When tetragonal BaCu$_6$P$_4$ (space group I4/mmm) is calculated with r2SCAN meta-GGA, the elastic constant C$_{11}$ is 163 GPa, the elastic constant C$_{12}$ is 51.0 GPa, the elastic constant C$_{13}$ is 68.9 GPa, the elastic constant C$_{33}$ is 128 GPa, the elastic constant C$_{44}$ is 43.9 GPa and the elastic constant C$_{66}$ is 29.3 GPa.
We ran r2SCAN meta-GGA on orthorhombic KPbRhO$_4$ (space group Imma) and found that its electric field gradient V$_{zz}$ at K is 3.04 ×10²¹ V/m², its K-site field-gradient asymmetry parameter is 0.76, its absolute value of the nuclear quadrupole coupling constant of potassium is 4.43 MHz, its highest NQR transition frequency for K is 2.42 MHz, its electric field gradient V$_{zz}$ at Pb is -32.3 ×10²¹ V/m² and its Pb-site field-gradient asymmetry parameter is 0.29.
We ran r2SCAN meta-GGA on orthorhombic Ag$_5$SiS$_4$ (space group Pmmn) and found that its Re ε$_r$ at 633 nm wavelength is 5.5 and its dielectric loss factor ε″ at 633 nm wavelength is 4.1.
When orthorhombic Mg$_5$Pd$_6$Si (space group Cmmm) is calculated with r2SCAN meta-GGA, the incompressibility is 110 GPa.
When hexagonal La$_3$PdSn$_3$Ge$_2$ (space group P$\bar{6}$2m) is calculated with r2SCAN meta-GGA, the bare intraband plasma frequency ħω_p is 3.14 eV, the lowest unscreened intraband plasma energy over electric-field directions is 2.25 eV, the lowest plasmon energy is 13.32 eV, the Q$_{LSP}$ (−ε′/ε″) at 633 nm is 0.10, the opaque-surface solar absorptance α$_{sol}$ is 42 % and the visible transmittance T$_{vis}$ at a film thickness of 10 nm is 24 %.
We ran r2SCAN+rVV10 on KPdAs (space group C2/m) and found that its calculated E$_g$ is 0.0 eV.
When orthorhombic Rb$_5$H$_4$Cl (space group Immm) is calculated with r2SCAN+rVV10, the Bader volume averaged over Rb sites is 31.8 Å³, the Bader volume averaged over H sites is 22.6 Å³ and the Bader volume averaged over Cl sites is 37.4 Å³.
We ran r2SCAN meta-GGA on wittichenite BiCu$_3$S$_3$ and found that its E$_f$ is -0.3 eV/atom. In the lab, it shows a formation enthalpy of -210 kJ/mol (at 298 K, by electromotive force measurements).
We ran r2SCAN meta-GGA on GaAlBi (space group P-1) and found that its absorptive part of the interband relative permittivity at 3 eV is 15 and its absorptive part of the interband relative permittivity at 5 eV is 3.9.
We ran r2SCAN meta-GGA on orthorhombic Ag$_2$Au$_2$Zn (space group Cmc2$_1$) and found that its calculated SOC-corrected band gap is 0.00 eV.
We ran r2SCAN meta-GGA on trigonal Ba$_3$ZnRuIrO$_9$ (space group P$\bar{3}$m1) and found that its in-plane (ab) hole effective mass is 4.6 m_0.
When cubic SrY$_{12}$Ni$_6$ (space group Im$\bar{3}$) is calculated with r2SCAN meta-GGA, the absorptive part of the interband relative permittivity at 3 eV is 9.7 and the absorptive part of the interband relative permittivity at 5 eV is 4.3.
We ran r2SCAN meta-GGA on hexagonal Y$_3$InO (space group P6$_3$/mmc) and found that its Drude plasma energy ħΩ_p is 2.69 eV, its Fermi velocity v$_F$ (rms) is 3.56 ×10⁵ m/s, its ρ$_0$ × λ is 26.3 ×10⁻¹⁶ Ω m², its minimum plasma frequency is 2.50 eV, its ω$_p$,max is 2.79 eV and its ρ × λ (best axis) is 24.6 ×10⁻¹⁶ Ω m².
When CaSn2O5 (space group Cmcm) is calculated with r2SCAN meta-GGA, the elastic constant C$_{11}$ is 200 GPa, the elastic constant C$_{12}$ is 129 GPa, the elastic constant C$_{13}$ is 92.8 GPa, the elastic constant C$_{22}$ is 238 GPa, the elastic constant C$_{23}$ is 94.6 GPa and the elastic constant C$_{33}$ is 222 GPa.
When orthorhombic AlOF (space group Pmmn) is calculated with r2SCAN + spin-orbit coupling, the spin splitting ΔE$_{VB}$ is 0.00 meV, the linear spin-splitting coefficient for holes is 0.00 eV Å, the conduction band spin-splitting energy is 0.00 meV and the conduction-band spin-splitting coefficient α is 0.00 eV Å.
When hexagonal Ti$_2$PdP$_2$ (space group P6$_3$/mmc) is calculated with r2SCAN meta-GGA, the elastic shear modulus is 32.8 GPa, the elastic modulus is 91.8 GPa, the Poisson's ratio (μ) is 0.40, the ρ is 5.69 g/cm3, the B is 145 GPa and the universal anisotropy index A^U is 6.4.